First-principles data

Q: What does r2SCAN, of the electrons alone, at long wavelengths give for CdTe (space group P6_422, hexagonal)?
A: The birefringence is 0.346 and the refractive index is 3.150.
Experimentally, CdTe (zincblende, F-43m) has a refractive index of 2.75 (at 1400 nm, 300 K).

Q: What does r2SCAN, of the electrons alone give for Li4SeBr2 (space group R3m, rhombohedral)?
A: The birefringence is 0.005 and the refractive index is 1.812.

Task: estimate the r2SCAN, of the electrons alone result for GaOBr (space group Pmmn, orthorhombic).
Answer: birefringence 0.249 and refractive index 1.982

Q: What does r2SCAN, of the electrons alone give for Ra2LaI4Br3 (space group P2_1, monoclinic)?
A: The birefringence is 0.040 and the refractive index is 2.009.

Q: What does r2SCAN, of the electrons alone, at long wavelengths give for Cs3SbO4 (space group Pnma)?
A: The birefringence is 0.006 and the refractive index is 1.697.

Q: What does r2SCAN, of the electrons alone, at long wavelengths give for Tl2Sb2S (space group P31m, trigonal)?
A: The birefringence is 0.139 and the refractive index is 3.856.

Task: estimate the r2SCAN, of the electrons alone result for NaSbTe2 (space group R-3m, rhombohedral).
Answer: birefringence 1.357 and refractive index 3.766

Task: estimate the r2SCAN, of the electrons alone, at long wavelengths result for alpha-LaB3O6.
Answer: birefringence 0.101 and refractive index 1.781
Experiment gives it a refractive index of 1.769 (monoclinic, single crystal, at 589 nm, middle principal value).

Q: What does r2SCAN, of the electrons alone, at long wavelengths give for K2HfF6 (space group P-3, trigonal)?
A: The birefringence is 0.016 and the refractive index is 1.456.
Experimentally, K2HfF6 (monoclinic, C2/c) has a refractive index of 1.449 (single crystal, least principal value).

Task: estimate the r2SCAN, of the electrons alone, at long wavelengths result for neighborite (NaMgF3).
Answer: birefringence 0.001 and refractive index 1.380
Experimentally, it has a size of the birefringence of 0.003 (neighborite, at 589 nm) and a refractive index of 1.364 (at 589 nm, 298 K, mean refractive index in sodium light).

Task: estimate the r2SCAN, of the electrons alone, at long wavelengths result for TlGaSe2 (space group I4/mcm, tetragonal).
Answer: birefringence 0.172 and refractive index 2.917
As measured, TlGaSe2 (C2/c) has a refractive index of 2.9 (single crystal, at 633 nm, light polarisation listed as parallel, [001] acoustic wave).

Task: estimate the r2SCAN, of the electrons alone, at long wavelengths result for CuAl2Ge2As5 (space group C2, monoclinic).
Answer: birefringence 0.063 and refractive index 3.700